PBEsol+DMFT predicts that epsilon-NbN (P63/mmc) (at 1.5 GPa, started as P63/mmc) has a largest lasting moment of a d shell in the paramagnet of 0.140 μB, a largest instantaneous moment of a d shell of 1.593 μB and a mass enhancement of the quasiparticles of 1.128.

SevenNet-0 (machine-learned potential) predicts that monoclinic Co3Ru7Nb2 (Pm, monoclinic) has an energy of formation of 0.02 eV per atom.

DFT-PBEsol gives HfZrTi2Nb4Ge4 (Amm2) (-1% uniaxial strain along [100]) a volume of 17.2 Å³ per atom.

SCAN predicts that monoclinic Ag3P11 (Cm, monoclinic) has a hole mass (harmonic mean over directions) of 0.365 m_e.

r²SCAN+D3(BJ) predicts that triclinic C8H10INO (P-1, triclinic) (remark: doubtful) has a hole mass (harmonic mean over directions) of 4.531 m_e.

hybrid DFT (HSE06) predicts that monoclinic ZnCu2GeS2Te2 (C2, monoclinic) has an energy of formation of -0.41 eV per atom.

hybrid DFT (HSE06) gives monoclinic Ta3Hf2Nb3C8 (P2/m, monoclinic) a density of states within about 0.4 eV of the Fermi level of 0.255 states/eV per atom.

MACE-MPA-0 (machine-learned potential) gives trigonal Hg2Mg2SSe3 (P3m1, trigonal) a shear modulus (Hill average) of 14.77 GPa, a Young's modulus (Hill average) of 39.70 GPa, an elastic constant C11 of 63.01 GPa, an elastic constant C12 of 35.43 GPa, an elastic constant C13 of 28.32 GPa and an elastic constant C33 of 70.96 GPa.

DFT-PBEsol predicts that monoclinic WTi5C2 (Pm, monoclinic) has a density of states within about 0.2 eV of the Fermi level of 0.769 states/eV per atom.

DFT-PBEsol gives DyAgCu3Au (R3m) a volume of 15.7 Å³ per atom.

DFT (r2SCAN) gives orthorhombic Li2Si3O7 (Pbcm, orthorhombic) (+1.6% axial strain in the [100] direction) an energy relative to the unstrained cell of 0.835 meV/atom and a uniaxial stress, positive in tension of 1.404 GPa.

DFT-PBEsol gives triclinic Mo2Cu2O7 (P-1, triclinic) a volume of 12.1 Å³ per atom.

DFT-PBEsol predicts that orthorhombic AlRuCo3Ti3 (C222_1, orthorhombic) has a density of states within about 0.4 eV of the Fermi level of 0.786 states/eV per atom, a spin polarisation near the Fermi level of 20.94 % and a largest spin moment on one atom of 0.713 μB.

Experimentally, unstrained SnPbO3 (Fd-3m) has a band gap of 2.8 eV (powder, UV-vis diffuse reflectance). revPBE0 predicts that monoclinic SnPbO3 (C2/m, monoclinic) (+1.5% biaxial strain in (001), no Poisson relaxation) (remark: doubtful: the k-points may have missed a band edge, or a crossing of bands) has a computed band gap of 3.80 eV.

DFT (r2SCAN) predicts that CaSb2O6 (P4/mmm) has an energy of formation of -1.98 eV per atom.

DFT (LDA) predicts that tetragonal Ru8Pt (I4/mmm, tetragonal) has a density of states within about 0.2 eV of the Fermi level of 1.058 states/eV per atom.

DFT-PBEsol predicts that cubic CoFeVTi (F-43m, cubic) (biaxially strained by +0.8% in the (001) plane) has a net moment of 0.43 μB per atom.

In the lab, C30H18 (C2/c) at ambient pressure shows a volume of 10.65 Å³/atom (296 K, diffraction). HSE06+D3 gives monoclinic C30H18 (C2/c, monoclinic) (at 6 GPa) a volume of 8.2 Å³ per atom.

HSE06+D3 predicts that HP1-SiS2 (P21/c) (-3.6% uniaxial strain along [001], other dimensions held) has a mean electron mass of 0.61 electron masses.

DFT (r2SCAN) gives triclinic BiLa4As2Te (P-1, triclinic) an energy of formation of -1.72 eV per atom.

DFT-PBEsol predicts that trigonal LuYN2 (P-3m1, trigonal) (at 4 GPa) (remark: doubtful) has an extinction coefficient at 589 nm of 1.101.

As measured, Nb2Se3 (P21/m) has a = 6.503, b = 3.434, c = 9.215 Å (diffraction, on the paper's own axes). As measured, unstrained Nb2Se3 (Mo2S3 type, P21/m) has a density of 7.012 g/cm³ (X-ray density, X-ray diffraction). DFT (r2SCAN) predicts that monoclinic Nb2Se3 (P2_1/m, monoclinic) (biaxially strained by +3.6% in the (100) plane) has a lattice constant a of 6.513 Å, a lattice constant b of 3.596 Å, a lattice constant c of 9.618 Å, a density of 6.473 g/cm³, a mean distance to the nearest neighbour of 2.584 Å and a shortest distance from Se to its first shell of neighbours of 2.518 Å.

hybrid DFT (HSE06) gives trigonal La2Cs2TeSe3 (P3m1, trigonal) a computed smallest direct gap of 2.853 eV and a hole mass (harmonic mean over directions) of 0.681 m_e.

Stillinger-Weber (force field) predicts that orthorhombic Zn2HgCdS4 (Ama2, orthorhombic) has a transverse speed of sound in a polycrystal of 2.345 km/s and an elastic Debye temperature of 278.2 K.